Calculated properties

## Ag2CuSbTe4 in I-42m
PBEsol results
bulk modulus: 51 GPa

## Nb3W4 in I4/mmm
r²SCAN results
remark: without LO-TO splitting
top optical phonon: 265 cm⁻¹

## AsMgNa in P4/nmm
HSE06 results
theoretical smallest direct gap: 1.783 eV

## AgScMnCl6 in P312
r²SCAN results
volume: 24 Å³ per atom

## F6SrTh in R-3
SG4 results
energy of formation: -3.9 eV per atom

## CN6O in Pnma, under 2 GPa
r²SCAN+D3(BJ) results
theoretical smallest direct gap: 3.874 eV

## Au2In2Se3Te in P1
LDA results
hole mass (harmonic mean over directions): 0.330 m_e

## NTi2Zn MAX phase, under uniaxial strain of -1.2% in the [1-100] direction
LDA results
density of states within about 0.2 eV of the Fermi level: 0.588 states/eV per atom

## ordered Si0.625Ge0.375 in P1
MS-PBEl results
density of states within about 0.2 eV of the Fermi level: 0.075 states/eV per atom

## ilmenite NiTiO3 in R-3, +1.5% uniaxial strain along [1-100]
rigid-ion Morse (force field) results
remark: not the ground state; without LO-TO splitting
top optical phonon: 798 cm⁻¹
experimental value: unstrained NiTiO3 (R-3): highest zone-centre phonon 705 cm⁻¹ (powder, Raman spectroscopy)

## Sc2GaAl2N5 in R3m
HSE06 results
elastic Debye temperature: 892.0 K

## Ga4BP4Sb in R3m, at 3 GPa
PBEsol results
theoretical band gap: 0.0 eV

## BCuMgRh2 in P4/mmm
HSE06 results
remark: without LO-TO splitting
top optical phonon: 644 cm⁻¹

## MoO8V2 in Cmm2, under uniaxial strain of +2% in the [100] direction
PBEsol results
remark: doubtful
mean electronic relative permittivity: 6.610
long-wavelength refractive index (mean over directions): 2.571

## W2RuCu in Cmmm
PET-OMAD-S (machine-learned potential) results
lowest optical phonon at the zone centre (negative if imaginary): 40.77 cm⁻¹

## Sr2WO5 in C2/c
HSE06 results
energy of formation: -2.7 eV per atom

## VAu5 in P2/m, +1.5% biaxial strain in the (001) plane
LDA (VWN) results
density of states within about 0.4 eV of the Fermi level: 0.760 states/eV per atom
largest spin moment on one atom: 2.245 μB

## Au4Ta in I4/m
r²SCAN results
density: 18.60 g/cm³
mean distance to the nearest neighbour: 2.832 Å
lattice constant a: 6.390 Å
lattice constant c: 4.237 Å
mean distance from the Ta site to its 12 nearest neighbours: 2.889 Å

## AlAuZr in P63/mmc, under uniaxial strain of +1.5% in the [11-20] direction
PBEsol results
volume: 18 Å³ per atom

## BGaP2 in Cm
r²SCAN results
hole mass (harmonic mean over directions): 0.319 m_e
highest zone-centre vibration of the computed cell: 735.9 cm⁻¹
energy of mixing from GaP and BP in the P63mc structure: 136.9 meV/atom

## Rb2Na2HfTe4 in C222, on the lattice of Cs2Na2HfTe4
PBEsol results
mean electronic relative permittivity: 4.130
long-wavelength refractive index (mean over directions): 2.032

## In2O3 in C2/m, constrained to the Y2O3 lattice
PBE0 results
theoretical band gap: 2.1 eV
experimental value: unstrained In2O3 (Ia-3): band gap 2.6 eV (298 K, indirect)

## Pb4SnSe5 in C2/m
HSE06 results
energy of formation: -0.6 eV per atom

## Fe3Ti2Y in P4/mmm
PET-OMat-S (machine-learned potential) results
elastic constant C44: 41.03 GPa
Poisson's ratio (Hill average): 0.321
longitudinal speed of sound in a polycrystal: 5.600 km/s
transverse speed of sound in a polycrystal: 2.877 km/s
elastic Debye temperature: 393.1 K

## CuRbSe in P63/mmc, constrained to the KCuSe lattice
HSE12 results
theoretical smallest direct gap: 1.947 eV

## PbS2Se3Sn4 in Imm2, under 3 GPa
r²SCAN results
remark: without LO-TO splitting
top optical phonon: 204 cm⁻¹

## Pt5Se6Te4 in P3m1
rVV10 results
bulk modulus: 59 GPa

## Au2CuFrTe2 in C2/m
PBEsol results
lowest optical phonon at the zone centre (negative if imaginary): -36.77 cm⁻¹

## AsB5N3P in Imm2
PET-OMAD-S (machine-learned potential) results
energy of formation: -0.4 eV per atom

## CCrN2Nb2 in Immm, -1.5% (010) biaxial strain
r²SCAN results
volume: 10 Å³ per atom

## AsGaInN in R3m, -2% (0001) biaxial strain
LDA results
mean in-plane stress, positive in tension: -3.276 GPa

## CsH4Rb3Se4 in P1, under uniaxial strain of -1% in the [100] direction
HSE06 results
theoretical smallest direct gap: 3.637 eV